Formula	Space group	Case	measured	Method	Result
Ca2Zr3O8	P-1	-	-	HSE06	cell volume per atom 13.5 Å^3/atom
Co3Ir3Al2	P4/mmm	elements: metals	-	r²SCAN	lowest formation energy of an A_B + B_A antisite defect pair 0.69 eV
w-BN	P63mc	-	formation enthalpy -263.2 kJ/mol (powder, 298.15 K, fluorine bomb calorimetry)	r²SCAN	formation enthalpy -1.30 eV per atom
orthorhombic CaFeO3	-	ion: H, by: interstitial, directions: 3	-	a learned potential (on structures that it relaxed and DFT didn't)	energy barrier for interstitial hydrogen migration in three dimensions from a machine-learned interatomic potential 0.52 eV